Compound  Symmetry  System  Method  Remark  Electron-phonon resistivity at 300 K [μΩ·cm]  expt.
AuCaP2Pd  I-4m2, tetragonal  -  PBEsol  -  33.5  -
CGeLaPd  P4/nmm, tetragonal  -  r2SCAN  -  46.6  -
CuSiSr  P4/nmm, tetragonal  lattice parameters set to SrIrSi values  PBEsol  -  42.6  -
V2In  I4/mmm  +3% uniaxial strain along [001]  r2SCAN  -  17.3  -
SrAgSb  P-6m2  -  PBEsol  doubtful  81.7  -
CuLaY2  P4mm, tetragonal  -  PBEsol  doubtful  87.3  -
VW3N4  Amm2  -  r2SCAN  -  21.7  -
CNTi2  P-3m1, trigonal  -  r2SCAN  -  26.3  -
AgLa  Pm-3m, cubic  lattice parameters set to LaIn values  PBEsol  -  40.7  unstrained AgLa (cubic, Pm-3m): resistivity 40 μΩ cm (298 K, approximate value)
Mo5W3  P-4m2, tetragonal  -  PBEsol  -  6.5  -
CrB-type CaSi  Cmcm  -3% uniaxial strain along [100], other dimensions held  r2SCAN  -  29.5  unstrained CaSi (Cmcm): resistivity 282 μΩ cm (polycrystal, 273 K)
Au2HfZr  P4mm, tetragonal  -  PBEsol  -  15.1  -
PtTiY  P4/nmm, tetragonal  lattice parameters set to YScPt values  r2SCAN  -  72.5  -
MoNScSn  P6_3mc, hexagonal  -  r2SCAN  -  36.6  -
AuAg3  P-6m2  -  PBEsol  -  2.6  -
Na5Sn2  R-3m, rhombohedral  -  PBEsol  -  33.0  -
AlNNbTi  P-6m2, hexagonal  -  r2SCAN  -  25.3  -
NiSi2Ti  P4/nmm, tetragonal  -  r2SCAN  -  26.0  -
Au3MgZr2  P4/mmm, tetragonal  -  PBEsol  -  19.8  -
Ru5Al  P-6m2  -  PBEsol  -  12.2  -
AuNbZr2  P4/mmm, tetragonal  -  r2SCAN  -  32.3  -
CN2Ta6  P312, trigonal  -  PBEsol  -  21.5  -
Pd2PtZr  P4/mmm, tetragonal  -  r2SCAN  -  13.8  -
BPtRh2Y  P4/mmm, tetragonal  lattice parameters set to LaRh2PtB values  r2SCAN  doubtful  18.1  -